PBE predicts that GeBiInSe4 in I-4m2, tetragonal has a mean atomic volume of 26.8 Å^3/atom.
PBEsol gives bcc Mg a mean atomic volume of 22.5 Å^3/atom. In the lab, Mg (P63/mmc) shows a volume of 23.79 Å³/atom (diffraction).
GFN1-xTB (tight binding) gives Ag2IBr in P4/mmm a mean atomic volume of 27.1 Å^3/atom.
PBEsol gives ordered K1.5Li0.5ZnS2 in Imm2, orthorhombic (at 5 GPa) a mean atomic volume of 20.2 Å^3/atom.
LAK gives the gallium arsenide GaAs in P6_3/mmc, hexagonal a mean atomic volume of 19.9 Å^3/atom. Experimentally, GaAs (F-43m) has a volume of 22.59 Å³/atom (diffraction).
GFN1-xTB (tight binding) predicts that the titanium sulfide TiS2 in P-3m1, trigonal (remark: doubtful: it relaxed to a cell whose proportions differ from the given one's by over 8%) has a mean atomic volume of 17.3 Å^3/atom. In the lab, it shows a volume of 19.14 Å³/atom (diffraction).
PBE+D3(BJ) gives B2 MgLa in Pm-3m (-2% biaxial strain in the (001) plane) a mean atomic volume of 29.1 Å^3/atom. Measurements on unstrained MgLa (Pm-3m) find a volume of 31.17 Å³/atom (diffraction).
PBE predicts that ordered InP0.8As0.2 in I-4m2, tetragonal (+1.5% biaxial strain in the (001) plane) has a mean atomic volume of 27.4 Å^3/atom.
PBE gives Ca2CuB2O6 in R-3m, rhombohedral (at 12 GPa) a mean atomic volume of 10.0 Å^3/atom.
CHGNet 0.3.0 (machine-learned potential) predicts that ordered Al0.5Ga0.5P0.5As0.5 in Pmc2_1, orthorhombic (at 1 GPa) has a mean atomic volume of 21.7 Å^3/atom.
LDA gives Na in Im-3m a mean atomic volume of 33.4 Å^3/atom. As measured, Na (Im-3m) has a volume of 37.71 Å³/atom (5 K, diffraction).
PBE gives ordered Sn0.5Ge0.5Sc2Te4 in C222, orthorhombic (+1% biaxial strain in the (001) plane) a mean atomic volume of 30.6 Å^3/atom.
PBEsol gives Mg2SSe in P-4m2 a mean atomic volume of 24.3 Å^3/atom.
r²SCAN predicts that W2Mo intermetallic in Fmmm, orthorhombic has a mean atomic volume of 15.9 Å^3/atom.
MACE-MPA-0 (machine-learned potential) gives Na2NbSbO6 in R3, rhombohedral a mean atomic volume of 13.5 Å^3/atom.
PBEsol gives ScAlGeO in R-3m, rhombohedral a mean atomic volume of 16.0 Å^3/atom.